DFT results

Calculations on ordered W0.25Mo0.75 (Cmmm) (-4.5% uniaxial deformation along [010]) with PBEsol yield an a of 3.184 Å, a unit cell dimension b of 4.237 Å, a c-axis lattice parameter of 9.027 Å, a density of 12.86 g/cm³, a mean NN distance of 2.650 Å and a minimum first-shell distance around W of 2.650 Å.
With rSCAN, we obtain for Hf3BC2 (I4/mmm) (external pressure of 8 GPa) a density of states within about 0.2 eV of the Fermi energy of 0.248 states/eV per atom.
With PBEsol, we obtain for ScPb2TaO6 (Pmm2) a theoretical minimum direct energy gap of 2.687 eV.
Calculations on a 2D sheet of Bi2Sb4Se6Te3 with PBE0@PBE yield a theoretical band gap of 1.70 eV.
Calculations on layered lithium niobite (external pressure of 3 GPa) with PBE yield a harmonic average of the effective mass of holes over crystal directions of 0.656 m₀.
With GFN1-xTB (tight binding), we obtain for ordered Ga0.5Al0.5As (Cm) (-0.75% uniaxial deformation along [100]) an atomic volume of 22.7 A^3/atom.
With PBEsol, we obtain for Ta2NbCrN4 (P3m1) (+3.6% biaxial strain in the (0001) plane) (remark: doubtful) a theoretical band gap of 0.00 eV.
With r2SCAN+rVV10, we obtain for ordered Sn0.5Ge0.5O (P4/nmm) (+3% (001) biaxial strain) an atomic volume of 16.0 A^3/atom.
Calculations on TiS (titanium monosulphide) (P4/nmm) with PBE yield an in-plane ρλ product of 7.061 10⁻¹⁶ Ω m² and a ρλ along the c-axis of 92.58 10⁻¹⁶ Ω m².
With optB88-vdW, we obtain for LiAgCl2 (R-3m) a lowest optical-branch frequency at the BZ center (negative for an imaginary mode) of 82.24 cm-1.
With PBE+U, we obtain for Na11Ag3Fe2O9 (P3) a magnetic moment of 0.40 μ_B/atom.
Calculations on PbSiF6 (lead silicofluoride) (R-3) with SevenNet-0 (machine-learned potential) yield an elastic stiffness constant C44 of 22.86 GPa, a Poisson's ratio (Hill) of 0.149, a polycrystalline longitudinal elastic wave velocity v_l of 2.564 km/s, a transverse sound velocity v_t of the polycrystalline aggregate of 1.646 km/s and a Θ_D (elastic) of 215.1 K.
With PBEsol, we obtain for Pt2Al3 (P-3m1) (-0.8% (0001) biaxial strain) a lowest optical-branch frequency at the BZ center (negative for an imaginary mode) of 113.2 cm-1.
With LAK, we obtain for ordered Hf0.5Ti0.5O2 (Pmmn) (external pressure of 2 GPa) a theoretical band gap of 2.86 eV. As measured, Hf0.5Ti0.5O2 (orthorhombic, Pbcn) has an optical gap of 3.42 eV (film, annealed, indirect allowed transition, XPS Hf:Ti 0.38:0.62, optical absorption).
With PBE0@PBE, we obtain for In2GaAlN4 (P3m1) a theoretical minimum direct energy gap of 2.037 eV.
With GFN1-xTB (tight binding), we obtain for ordered In0.5Ga0.5N (Pmn21) (+1% uniaxial deformation along [010]) an atomic volume of 15.0 A^3/atom.
With PBEsol, we obtain for FeTeS (Pmn21) (under +4.5% shear between [001] and [100]) a mean NN distance of 2.330 Å, a minimum first-shell distance around Te of 2.449 Å and a d_max from Te to its first coordination shell of 2.592 Å.
Calculations on ordered Mg0.5Zn0.5Se0.5Te0.5 (Pmm2) (+0.5% (001) biaxial strain) with HSE06 yield a theoretical band gap of 2.23 eV.
Calculations on Li8TiO6 (P63cm) with PET-MAD-S 1.6 (machine-learned potential) yield an elastic stiffness constant C44 of 70.32 GPa, a Poisson's ratio (Hill) of 0.213, a polycrystalline longitudinal elastic wave velocity v_l of 8.221 km/s, a transverse sound velocity v_t of the polycrystalline aggregate of 4.963 km/s and a Θ_D (elastic) of 773.7 K.
With HSE03, we obtain for SnGeSSe (Pmc21) a theoretical band gap of 0.91 eV.
Calculations on IrRuGe2 (Pmc21) with PBE yield an atomic volume of 15.2 A^3/atom.
With MACE-MPA-0 (machine-learned potential), we obtain for Mo (molybdenum) (I4/mmm) a highest phonon frequency at q = 0 for the cell used in the calculation of 203.0 cm-1.
Calculations on Cs2Sn2Cl3Br3 (Pmm2) (-2.4% biaxial strain in the (001) plane) with PET-OMAD-S (machine-learned potential) yield a strain energy per atom of 5.055 meV per atom and an average in-plane stress (tensile positive) of -0.956 GPa.
With AM05, we obtain for rutile SnO2 (P42/mnm) an atomic volume of 12.2 A^3/atom. Experimentally, it has a volume of 11.97 Å³/atom (diffraction).
With r2SCAN, we obtain for InBC (P-6m2) an atomic volume of 12.3 A^3/atom.
With LDA, we obtain for rock-salt ScN (Fm-3m) a density of states within about 0.2 eV of the Fermi energy of 0.028 states/eV per atom.
With PBEsol, we obtain for IrSn2 (Fm-3m) a density of 11.15 g/cm³, a mean NN distance of 2.749 Å, an a of 6.349 Å and a mean Ir-site bond distance (CN = 8) of 2.749 Å. In experiments on it, a = 6.34 Å (fluorite, 298 K).
With PBE, we obtain for B2 NiMn (Pm-3m) (-1% (001) biaxial strain) a density of 7.589 g/cm³, a mean NN distance of 2.528 Å, a minimum first-shell distance around Mn of 2.528 Å, a d_max from Mn to its first coordination shell of 2.528 Å and a strain perpendicular to the (001) plane of 1.835 %.
With PBE+U, we obtain for Eu7TaSi4 (Pmn21) a theoretical k-mesh bandgap (can be wider than the actual bandgap, values under 0.1 eV given as 0) of 0.00 eV.
Calculations on a sheet of YCI (+1.5% uniaxial strain in its plane, at right angles to a shortest lattice vector) with PET-MAD-S 1.6 (machine-learned potential) yield a strain energy per atom of 1.090 meV per atom and a σ_2D (uniaxial, tensile positive) of 0.985 N/m.
With PBE+D3(BJ), we obtain for ordered W0.75Mo0.25S0.5Se1.5 (P3m1) (+2.4% uniaxial deformation along [11-20]) a theoretical band gap of 0.61 eV.
With PET-OMat-S (machine-learned potential), we obtain for LiFeAsO4 (lithium iron(II) arsenate) (I-4) a lowest optical-branch frequency at the BZ center (negative for an imaginary mode) of 144.1 cm-1.